First-principles data

PET-OMAD-S (machine-learned potential) run on Ga2Al4NSb5 (P3m1) finished: frequency of the lowest Γ-point optical mode (negative values denote imaginary frequencies) = -127.5 cm⁻¹
r²SCAN run on ZrSi3C4 (P3m1) finished: atomic volume = 12 Å³ per atom
LDA run on PtAgCu4 intermetallic (Pm) finished: average DOS within approximately ±0.2 eV of the Fermi level = 0.291 states/eV per atom
GGA-PBE run on Fe2RhCo (Cmcm), -1.5% biaxial strain in the (001) plane finished: atomic volume = 12 Å³ per atom
PET-OMat-S (machine-learned potential) run on tantalum(IV) sulfide, freestanding sheet (remark: without LO-TO splitting) finished: highest optical phonon frequency at Γ = 392 cm⁻¹
GGA-PBE run on In4P2AsSb (Amm2) finished: Debye temperature from elastic constants = 240.2 K
SCAN run on Sc2MgTl intermetallic (Fm-3m) finished: average DOS within approximately ±0.2 eV of the Fermi level = 0.980 states/eV per atom, mean Fermi velocity ⟨vF⟩ = 2.129 10⁵ m/s
GGA-PBE run on 4H-carborundum, (0001) in-plane biaxial strain of -1% finished: average electron effective mass = 0.35 m_e; vs measured: unstrained SiC (4H, P63mc): electron mass = 0.4 m_e (per valley with 3 valleys, used for Richardson constant on (0001))
GGA-PBEsol run on manganese(II) titanate-I, under uniaxial strain of +2% in the [0001] direction, other dimensions fixed finished: magnetic moment = 0.0 Bohr magnetons per atom
r2SCAN+rVV10 run on W2GeSiTe8 (Pmmm) (remark: doubtful: it includes the strain energy of another functional's geometry) finished: ΔEf = 0.3 eV per atom
SevenNet-l3i5+D3(BJ) (machine-learned potential) run on bismuth antimonate (Cmmm), under 8 GPa pressure finished: atomic volume = 14 Å³ per atom; vs measured: BiSbO4 (C2/c) at ambient pressure: volume = 12.86 Å³/atom (293 K, diffraction)
LDA run on TiSiC2 (P3m1) finished: average electron effective mass = 0.88 m_e